First-principles data

Task: estimate the PBEsol+D3(BJ) result for N6 Sr1 [P2₁/m] (uniaxial strain ∥ [100]: +1.5%, transverse dimensions constant).
Answer: calculated E_gap 3.83 eV

Task: estimate the GGA-PBE result for LaFe3Sn6 [Pmmn].
Answer: maximum atom-resolved spin moment 1.600 μ_B

Q: What does r²SCAN give for PbVF6 [R-3] (on the lattice of PbMoF6)?
A: The net magnetic moment μ is 0.12 μB per atom.

Q: What does LDA (VWN) give for CoPd2Sb8 [P-1]?
A: The calculated E_gap is 0.00 eV.

Task: estimate the GGA-PBEsol result for Ag2 Fe1 Ge1 Se4 [Pmn2₁] (remark: not the ground state).
Answer: net magnetic moment μ 0.49 μB per atom

Q: What does GGA-PBEsol give for K4Zn4As2BiSb [I4mm]?
A: The lowest optical phonon frequency at Γ (imaginary shown as negative) is 47.87 cm^-1.

Q: What does GGA-PBEsol give for MgW2O6 [P-31m]?
A: The mean atomic volume is 11.1 Å^3/atom.

Task: estimate the MACE-MPA-0 (machine-learned potential) result for Hf1 La1 N1 O2 [Pmma] (remark: without LO-TO splitting).
Answer: maximum zone-center phonon frequency (no LO-TO splitting) 902 cm^-1

Q: What does r²SCAN give for Er2 N1 O1 [R3̄m] (remark: not the ground state)?
A: The mean atomic volume is 13.8 Å^3/atom.

Task: estimate the GGA-PBEsol result for PdPtNi2Si4 [P1].
Answer: calculated E_gap 0.00 eV

Task: estimate the HSE result for ordered In₀.₆Ga₀.₄Sb [I4̄m2] (under +3% shear between [110] and [001]).
Answer: calculated minimum vertical band gap 0.205 eV

Task: estimate the MACE-MPA-0 (machine-learned potential) result for Ga2 In1 S6 Sc1 [Imm2].
Answer: mean atomic volume 22.1 Å^3/atom

Task: estimate the r²SCAN result for Mg2 O6 Ta1 Y1 [R3].
Answer: C33 233.3 GPa, C44 83.00 GPa, Poisson's ratio (Hill) 0.270, longitudinal acoustic velocity (polycrystalline average) 6.630 km s⁻¹, polycrystalline transverse sound velocity 3.723 km s⁻¹ and Debye temperature derived from elastic moduli 545.0 K

Q: What does GGA-PBEsol give for Ni1 Pt5 [P4/mmm] (AFM stacking of FM (001) layers)?
A: The unit-cell parameter a is 2.743 angstrom, the c-axis length is 11.38 angstrom, the D_calc is 20.05 g/cm³ and the average nearest-neighbour interatomic distance is 2.662 angstrom.

Task: estimate the GGA-PBEsol result for As3 Rh4 Sb1 Zr4 [P4̄3m].
Answer: hole effective mass m_h* harmonically averaged over directions 0.383 m0

Task: estimate the PET-MAD-S 1.6 (machine-learned potential) result for Al1 O4 W1 [Cmmm].
Answer: mean atomic volume 9.9 Å^3/atom
Experiment gives Al1 O4 W1 (C2/m) a volume of 9.78 Å³/atom (diffraction).

Task: estimate the N12 result for Cd2 Hg2 Se5 Zn1 [I4̄m2] (uniaxial strain ∥ [001]: +2%, transverse dimensions constant).
Answer: ΔE vs. the undeformed cell 1.735 meV/atom and uniaxial stress (tension positive) 1.250 GPa

Q: What does EV93 give for Na2Ba2UO2S4 [P-1] (+4.5% biaxial strain in the (001) plane, other dimensions held)?
A: The ⟨ε_∞⟩ is 4.459 and the zero-frequency electronic refractive index (directional average) is 2.111.

Task: estimate the MACE-MPA-0 (machine-learned potential) result for kravtsovite (PdAg₂S).
Answer: VRH shear modulus G 12.89 GPa, VRH Young's modulus 36.48 GPa, Poisson's ratio (Hill) 0.415, longitudinal acoustic velocity (polycrystalline average) 3.276 km s⁻¹, polycrystalline transverse sound velocity 1.251 km s⁻¹ and Debye temperature derived from elastic moduli 161.7 K

Task: estimate the revTPSS result for Al1 As1 In1 P1 [P3m1] (with the lattice vectors of InAlPSb).
Answer: calculated minimum vertical band gap 0.335 eV

Q: What does LDA give for Cu1 Ga2 Ir4 Mn1 [P4/mmm] (remark: not the ground state)?
A: The electronic DOS in a window of about ±0.2 eV centered on the Fermi energy is 0.635 states/eV per atom, the spin polarization P close to the Fermi level is 51.24 % and the maximum atom-resolved spin moment is 2.805 μ_B.

Task: estimate the PET-OMat-S (machine-learned potential) result for Al3 Cu2 Ni2 [I4mm].
Answer: lowest optical phonon frequency at Γ (imaginary shown as negative) 113.7 cm^-1

Q: What does r²SCAN give for Cs2 La2 Se3 Te1 [P3m1]?
A: The bulk modulus B is 31 GPa.

Task: estimate the r2SCAN+D3(BJ)-ATM result for Ag2 Cu2 Rh3 [Amm2] (remark: doubtful: it includes the strain energy of another functional's geometry).
Answer: ΔE relative to the Cmcm configuration -15.40 meV/atom

Task: estimate the GGA-PBEsol result for As1 Cs1 K1 Na1 [P3̄m1] (remark: without LO-TO splitting).
Answer: maximum zone-center phonon frequency (no LO-TO splitting) 161 cm^-1

Q: What does PET-OMAD-S (machine-learned potential) give for Ca3 Cu1 Rh1 [P2₁/m] (remark: without LO-TO splitting)?
A: The maximum zone-center phonon frequency (no LO-TO splitting) is 244 cm^-1.

Q: What does GGA-PBEsol give for Mg2Fe3Al [R-3m]?
A: The E_f is 0.00 eV per atom.

Task: estimate the r²SCAN result for As1 P1 Ta1 [P2/c].
Answer: E_f -0.62 eV per atom

Task: estimate the HSE06+D3 result for C₇H₃F₂N [P2₁/m] (under 6 GPa).
Answer: first-shell H bond distance (max.) 1.075 angstrom and ΔV/V_0 -22.22 %

Q: What does LDA give for Al1 Cl3 [P2₁/c] (under 8 GPa)?
A: The hole effective mass m_h* harmonically averaged over directions is 1.185 m0.

Q: What does LDA give for Pb3 Pt2 [P3̄m1]?
A: The C33 is 97.89 GPa, the C44 is 22.63 GPa, the Poisson's ratio (Hill) is 0.415, the longitudinal acoustic velocity (polycrystalline average) is 2.778 km s⁻¹, the polycrystalline transverse sound velocity is 1.061 km s⁻¹ and the Debye temperature derived from elastic moduli is 125.6 K.

Q: What does GGA-PBEsol give for Ni3 Sb2 [Ibam]?
A: The Debye temperature derived from elastic moduli is 248.8 K.